Calculated properties

ordered Sn$_{0.8}$Ge$_{0.2}$S$_{0.8}$Se$_{1.2}$ [Cm, No. 8] by r2SCAN+D3(BJ) → volume 24.4 Å³/atom
Al1 Ga3 Pd2 Sc3 [P$\bar{6}$, No. 174] by DFT-PBEsol → volume 17.1 Å³/atom
Bi1 La2 O8 Sb1 [I$\bar{4}$, No. 82] by hybrid DFT (HSE06) → volume 14.6 Å³/atom
Mo2 Si1 [P$\bar{3}$1m, No. 162] by DFT-PBEsol → volume 17.3 Å³/atom
As3 Bi1 La6 Sb2 [C2/m, No. 12] by DFT-PBEsol → volume 31.4 Å³/atom
cobalt aluminide (CoAl) [P2$_1$3, No. 198] by HSEsol → volume 11.4 Å³/atom
K2 Na1 Nb1 Se4 [I$\bar{4}$2m, No. 121] by DFT-PBEsol → volume 28.9 Å³/atom
Nb4GeSe8 [F-43m] by PET-OMat-S (machine-learned potential) → volume 22.9 Å³/atom
Pb3 Pd1 Sr1 [Fmm2, No. 42] by DFT-PBEsol → volume 28.5 Å³/atom
HfGeSe [P4/nmm] by DFT-PBEsol → volume 18.3 Å³/atom; vs experiment: volume 18.61 Å³/atom (diffraction)
Ba2 Ga1 Se1 [Cmcm, No. 63] by DFT-PBEsol → volume 35.8 Å³/atom
Al1 Rh5 [Cmmm, No. 65] by DFT-PBEsol → volume 13.5 Å³/atom
As2 Bi3 Se2 [P$\bar{1}$, No. 2] by DFT-PBEsol → volume 28.2 Å³/atom
Fe3Ge [Pm-3m] by DFT-PBEsol → volume 11.6 Å³/atom; vs experiment: Fe3Ge (P63/mmc): volume 12.21 Å³/atom (diffraction)
Cu1 Pd2 Pt1 [Cmcm, No. 63] by DFT (r2SCAN) → volume 14.3 Å³/atom
AgCuZn2 [I-4m2] by r2SCAN+SOC → volume 14.1 Å³/atom